First-principles data

Ho₂Ni₂Al (Immm, No. 71) / r2SCAN meta-GGA / atomic volume 18 Å3/atom
IrB (P63/mmc) / r2SCAN meta-GGA / E_form -0.2 eV/atom
ThZrO₄ (P4̄m2, No. 115) / HSE06 hybrid DFT / computed minimum vertical gap between the valence and conduction bands 4.51 eV
MgAl₂S₄ (magnesium thioaluminate) (R3̄m, No. 166) / DFT (PBE) / E_form -1.2 eV/atom
Mg₂FeGeO₆ (Cc, No. 9) / r2SCAN meta-GGA / D_calc 4.15 g/cm³ / signed distance to the hull of all other phases (positive above) 74 meV per atom / E_coh 5.05 eV/atom
GdFe₃B₂ (P6/mmm, No. 191) / r2SCAN meta-GGA / D_calc 8.26 g/cm³ / E_coh 5.27 eV/atom / electronic density of states at the Fermi level N(E_F) 0.49 per eV per atom
MnPdF₄ (Pmn2₁, No. 31), element: Pd / PBEsol+U+V (U and V by linear response) / PBEsol+U+V max. site moment 4.19 μ_B
Na₂ZrS₃ (C2/m, No. 12) / r2SCAN+D3 / D_calc 3.15 g/cm³
CuFeF₆ (R3̄, No. 148) / DFT (PBE) / atomic volume 14 Å3/atom
MnFeN2 (I-42d) / r2SCAN meta-GGA / D_calc 5.35 g/cm³ / signed distance to the hull of all other phases (positive above) 38 meV per atom / E_coh 4.69 eV/atom / electronic density of states at the Fermi level N(E_F) 0.34 per eV per atom
Cs₂AgF₆ (I4/mmm, No. 139) / HSE06 hybrid DFT / computed minimum vertical gap between the valence and conduction bands 2.28 eV / D_calc 4.12 g/cm³
Li5AlS4 (Pm) / HSE06 hybrid DFT / magnetic moment per atom 0.0 μB/atom
Mn3Cl2 (R-3m) / r2SCAN+rVV10 / largest local moment 4.12 μ_B / J_s 0.60 T / abs(P(E_F)) 97 % / energy advantage of parallel spin alignment over the best alternative arrangement -270 meV per magnetic atom
LuMn₄Si₂ (P4₂/mnm, No. 136) / r2SCAN meta-GGA / largest local moment 3.28 μ_B / J_s 0.00 T / abs(P(E_F)) 0.0 % / energy advantage of parallel spin alignment over the best alternative arrangement -214 meV per magnetic atom
Li6YSb3 (Immm) / HSE06 hybrid DFT / computed minimum vertical gap between the valence and conduction bands 0.69 eV
Mn(IO₃)₂ (manganese iodate) (P2₁, No. 4) / r2SCAN meta-GGA / E_form -0.7 eV/atom; vs measured: Mn(IO3)2 (phase not stated): formation enthalpy -160 kcal/mol (298 K)
Cs₂Hf₂O₅ (C2/m, No. 12) / HSE06 hybrid DFT / computed minimum vertical gap between the valence and conduction bands 5.39 eV / D_calc 6.33 g/cm³ / signed distance to the hull of all other phases (positive above) 27 meV per atom
Li₇Rh (I4₁/amd, No. 141) / r2SCAN meta-GGA / D_calc 1.93 g/cm³ / signed distance to the hull of all other phases (positive above) 34 meV per atom / E_coh 2.08 eV/atom / electronic density of states at the Fermi level N(E_F) 0.28 per eV per atom
Na₂MnCl₆ (R3, No. 146) / r2SCAN+U / E_form -1.5 eV/atom
wolframite-type manganese(II) molybdate / derived from a Pourbaix diagram (r2SCAN+U, with tabulated energies of ions and oxides) / maximum aqueous decomposition free energy per manganese atom between 1.23 and 1.8 V at pH 0 2.33 eV
RuReBr₆ (P3̄1m, No. 162) / r2SCAN+rVV10 / computed minimum vertical gap between the valence and conduction bands 0.52 eV
SOCl₂·H₂O (P2₁, No. 4) / r2SCAN meta-GGA / atomic volume 18 Å3/atom
ZnNiO₂ (P4/mmm, No. 123) / r2SCAN+U / largest local moment 1.67 μ_B / J_s 0.00 T / energy advantage of parallel spin alignment over the best alternative arrangement -112 meV per magnetic atom
Li₂Mn₃Te₄ (I4̄2m, No. 121) / r2SCAN+rVV10 (remark: the magnetic order is undecided) / largest local moment 4.34 μ_B / J_s 0.00 T / energy advantage of parallel spin alignment over the best alternative arrangement -221.9 meV per magnetic atom
KMgPO4 (I-4) / r2SCAN meta-GGA / atomic volume 16 Å3/atom
Rb₃Cr(O₂)₄ (I4̄2m, No. 121) / r2SCAN meta-GGA (remark: the magnetic order is undecided) / magnetic moment per atom 0.1 μB/atom
CeNiSb (P6₃/mmc, No. 194) / r2SCAN meta-GGA / E_form -0.9 eV/atom
Ta7Fe4Si2C7 (I4mm) / r2SCAN meta-GGA / atomic volume 11 Å3/atom
TlFeF₄ (P4/mbm, No. 127) / r2SCAN+U+rVV10 / E_form -2.4 eV/atom
CsFeO₂ (Ima2, No. 46) / r2SCAN+rVV10 / largest local moment 3.47 μ_B / J_s 0.00 T / energy advantage of parallel spin alignment over the best alternative arrangement -501 meV per magnetic atom; vs measured: CsFeO2 (Pbca): ordered moment 3.9 μB (for Fe, neutron powder diffraction)
RbBeVS4 (I-4) / r2SCAN meta-GGA / atomic volume 25 Å3/atom
CsNa₂Pb₂Cl₇ (P4/mmm, No. 123) / r2SCAN meta-GGA / E_form -1.7 eV/atom